First-principles data

vdW-DF-C09 run on orthorhombic-I HfO₂, (001) surface, slab thickness = 10.1 Å finished: theoretical smallest direct gap = 3.407 eV; vs lab value: bulk HfO2 (monoclinic, P21/c): smallest direct gap = 5.61 eV (powder, 300 K, diffuse reflectance)
AM05 run on InGa2SbAs2 [P3m1], (11-20) surface, 10.7 Å film finished: theoretical smallest direct gap = 0.755 eV
LDA run on monoclinic Mo₃SeS₅ [#8] finished: theoretical smallest direct gap = 0.966 eV
PBE+D3 run on 10H-PbI₂, freestanding sheet, 3L finished: theoretical smallest direct gap = 2.336 eV; vs lab value: PbI2 (R-3m): band gap = 2.8 eV (film, 2 layers, scanning tunnelling spectroscopy)
HSE06 run on hexagonal Li₃Bi intermetallic [#194] finished: theoretical smallest direct gap = 1.450 eV
HSE06@PBE run on trigonal calcium magnesium antimonide CaMg₂Sb₂ [#164], (0001) surface, slab thickness = 22.4 Å finished: theoretical smallest direct gap = 2.317 eV
PBEsol run on tetragonal yttrium scandium nitride Y₂Sc₃N₅ [#139], (110) surface, slab thickness = 7.0 Å (remark: doubtful: the gap is so narrow that the bands may be crossed or inverted) finished: theoretical smallest direct gap = 0.103 eV
HSE06@PBE run on HfZrSe4 [C2/m] (remark: doubtful: the step to a band edge, which was taken from another method's bands, may not hold here) finished: theoretical smallest direct gap = 0.946 eV
SCAN run on cubic sodium lithium selenide NaLiSe [#216], (110) surface, slab thickness = 18.4 Å (remark: doubtful: the cells may differ in a second way, such as a distortion that only some of them made, so their differences needn't come from the stated change) finished: theoretical smallest direct gap = 2.793 eV
LDA run on γ-SnF₂ [#92], (001) surface, slab thickness = 6.2 Å finished: theoretical smallest direct gap = 3.031 eV
HSE06@PBE run on AlBN2 [Cm], (010) surface, 4.0 Å film finished: theoretical smallest direct gap = 2.469 eV
HSE06@PBE run on indium gallium antimonide InGaSb₂, thin (11-20)-oriented layer, around 9 Å in thickness finished: theoretical smallest direct gap = 1.614 eV
PBE run on monoclinic B₃AlP₂As₂ [#8], (010) surface, slab thickness = 3.4 Å finished: theoretical smallest direct gap = 1.352 eV
optB88-vdW run on trigonal palladium telluride PdTe₂ [#164], (10-10) surface, slab thickness = 3.5 Å (remark: doubtful: the gap is so narrow that the bands may be crossed or inverted) finished: theoretical smallest direct gap = 1.041 eV
WC run on orthorhombic Li₂GeO₃ [#36], (100) surface, slab thickness = 14.4 Å finished: theoretical smallest direct gap = 3.734 eV; vs lab value: bulk Li2GeO3 (Cmc21): optical gap = 6.0 eV
LDA (VWN) run on monoclinic Bi₃SbTe₆ [#6], freestanding sheet, layer count 1 finished: theoretical smallest direct gap = 1.113 eV
PBEsol run on hexagonal Ga₃PAs₂ [#186], (10-10) surface, slab thickness = 3.4 Å finished: theoretical smallest direct gap = 1.776 eV
PBE run on tetragonal SiSe₂ [#122] finished: theoretical smallest direct gap = 2.516 eV
r2SCAN run on orthorhombic Cs₂Ga₂Br₃Cl₃ [#42], (110) surface, slab thickness = 15.0 Å finished: theoretical smallest direct gap = 1.386 eV
HSE06@PBE run on AlGa2N3 [Imm2], (100) surface, 4.7 Å film finished: theoretical smallest direct gap = 2.693 eV; vs lab value: AlGa2N3 (alloy, P63mc): band gap = 4.09 eV (film, photoluminescence peak)
PBE run on orthorhombic silver thallium selenide AgTlSe [#62], (010) surface, slab thickness = 7.0 Å finished: theoretical smallest direct gap = 1.124 eV
HSEsol run on orthorhombic GeSc₂SeTe₃ [#44], (010) surface, slab thickness = 8.6 Å finished: theoretical smallest direct gap = 1.145 eV
HSE06@PBE run on magnesium oxide MgO, thin (110)-oriented layer, ≈12 Å thick, Mg → Zn substitution at the outermost Mg sites finished: theoretical smallest direct gap = 2.969 eV
r2SCAN+D3(BJ)-ATM run on rhombohedral indium gallium sulfide InGaS₃ [#161], (11-20) surface, slab thickness = 12.7 Å finished: theoretical smallest direct gap = 1.829 eV; vs lab value: bulk InGaS3 (P61): band gap = 2.73 eV (imaging spectroscopic ellipsometry)
PBE run on rhombohedral Sn₃S₅Se [#146], freestanding sheet, 2L finished: theoretical smallest direct gap = 1.369 eV
PBE run on B4 ZnO finished: theoretical smallest direct gap = 0.944 eV; vs lab value: band gap = 3.37 eV (300 K)
HSE06 run on trigonal tin oxide SnO₂ [#154], (0001) surface, slab thickness = 10.4 Å finished: theoretical smallest direct gap = 3.390 eV; vs lab value: bulk SnO2 (tetragonal, P42/mnm): band gap = 3.6 eV
PBE run on monoclinic aluminum indium arsenide AlIn₅As₆ [#8], (010) surface, slab thickness = 6.4 Å finished: theoretical smallest direct gap = 0.763 eV
PBE+U run on α-V₂O₅ [#59], (010) surface, slab thickness = 5.8 Å finished: theoretical smallest direct gap = 2.087 eV; vs lab value: bulk V2O5 (Pmmn): smallest direct gap = 2.3 eV (powder, diffuse reflectance)
r2SCAN run on monoclinic indium gallium aluminum nitride InGaAl₂N₄ [#8] finished: theoretical smallest direct gap = 2.347 eV
PBEsol+D3(BJ) run on rhombohedral InAlPSb [#160], (11-20) surface, slab thickness = 10.7 Å finished: theoretical smallest direct gap = 0.829 eV
PBEsol run on tetrarooseveltite (BiAsO₄), (001) surface, slab thickness = 8.7 Å finished: theoretical smallest direct gap = 2.780 eV